| Crystal | Space group | Case | experiment | Theory | Remark | Result |
|---|---|---|---|---|---|---|
| pyrite-type zinc diselenide | - | (110) surface, 8.8 Å film | - | HSE06@PBE | - | ionization potential 5.73 eV |
| Mn3Pt | P63/mmc | (0001) surface, 6.0 Å film | - | revPBE | doubtful | density of states within about 0.2 eV of the Fermi level 1.447 states/eV per atom |
| rock-salt potassium iodide | - | substitutional Pb impurity at the K site (PbK), 1 in 16 | - | DFT-r2SCAN | - | lattice constant a 7.093 Å; mean distance from the doped site to its 6 nearest neighbours 3.545 Å; change in volume per atom -0.096 % |
| MgCdO2 | P4/mmm | (110) surface, 4.6 Å film | - | HSE06@PBE | - | computed smallest direct gap 3.398 eV |
| YTaO4 | P2/c | (010) surface, 10.7 Å film | - | DFT-PBEsol | - | ionization potential 7.44 eV |
| Sn3S2TeSe3 | - | sheet | - | DFT-HSE06 | doubtful | electron affinity 5.22 eV |
| CoCl2 (cobalt chloride) | P-3m1 | sheet, 2 layers | - | HSEsol | - | electron affinity 4.18 eV |
| YScInN3 | Imm2 | substitutional Al impurity at the In site (AlIn), 1 in 5 | - | PET-OMat-S (machine-learned potential) | - | substitution energy -1.99 eV |
| SnPtS2Se2 | Pm | - | - | GLLB-SC | - | hole mass (harmonic mean over directions) 0.330 m_e |
| rutile iridium oxide | - | (001) surface, 6.3 Å film | - | DFT-PBEsol | - | surface energy 2.59 J/m² |
| TiWN | P3m1 | - | - | revPBE | - | computed band gap 0.00 eV |
| IrInBi | F-43m | (110) surface, 4.6 Å film | - | DFT (LDA) | - | work function 4.56 eV |
| MoWS4 | C2/m | sheet, 3 layers | bulk Mo0.5W0.5S2 (alloy, 2H, P63/mmc): smallest direct gap 1.94 eV (80 K, reflectance spectroscopy) | DFT-HSE06 | - | computed smallest direct gap 2.133 eV |
| InTe (indium monotelluride) | P-6m2 | sheet, 3 layers | InTe (P63/mmc): band gap 1.8 eV (film, 2 layers, scanning tunnelling spectroscopy) | DFT-PBEsol | - | computed band gap 0.62 eV |
| MgZnO2 | P3m1 | (11-20) surface, 4.9 Å film | MgZnO2 (alloy, P63mc): band gap 4.5 eV (film) | HSE06@PBE | - | computed band gap 3.98 eV |
| Ag2LuB6 | Cmmm | - | - | DFT-PBEsol | - | energy of formation 0.07 eV per atom |
| GaAl2As3 | P3m1 | (11-20) surface, 4.0 Å film | - | DFT-PBEsol | - | electron affinity 3.79 eV |
| MgZn2O3 | P3m1 | neutral O vacancy (VO) (site 2 of 6), 36-atom cell, from the pure elements | - | DFT (LDA) | doubtful: it includes the strain energy of another functional's geometry | defect formation energy 4.83 eV |
| Pb4SnTe5 | R-3m | (11-20) surface, 9.1 Å film | Pb0.8Sn0.2Te (alloy, Fm-3m): band gap 0.21 eV (300 K, p-type, electrolyte contact, near-surface region, capacitance-voltage extrapolation) | DFT-HSE06 | - | computed band gap 1.25 eV |
| Pb2HfTiO6 | I4mm | substitutional Bi impurity at the Pb site (BiPb), 12.5% Bi | - | DFT-PBE | doubtful: the moment doesn't fit the electron count, so bands are partly filled on this k-mesh | net spin moment of the cell 0.704 μB; largest spin moment on one atom 0.194 μB |
| In2GaAl2P2As3 | Pm | - | - | WC | doubtful: it includes the strain energy of another functional's geometry | energy of mixing from Ga3Al2P2As3 and In3Al2P2As3 in the Cm structure -2.275 meV/atom |
| HfZrTi2Si4Ge4 | P2 | - | - | DFT-r2SCAN | - | volume 16.0 Å³ per atom |
| CoPtGeSi | Pmc21 | (010) surface, 6.0 Å film | - | DFT-r2SCAN | - | density of states within about 0.2 eV of the Fermi level 0.535 states/eV per atom |
| FePdPb4 | I422 | - | - | EAM (force field) | doubtful: it relaxed to a cell whose proportions differ from the given one's by over 8% | shear modulus (Hill average) 12.82 GPa; Young's modulus (Hill average) 36.06 GPa; elastic constant C11 75.53 GPa; elastic constant C12 67.45 GPa; elastic constant C13 54.94 GPa; elastic constant C33 76.30 GPa |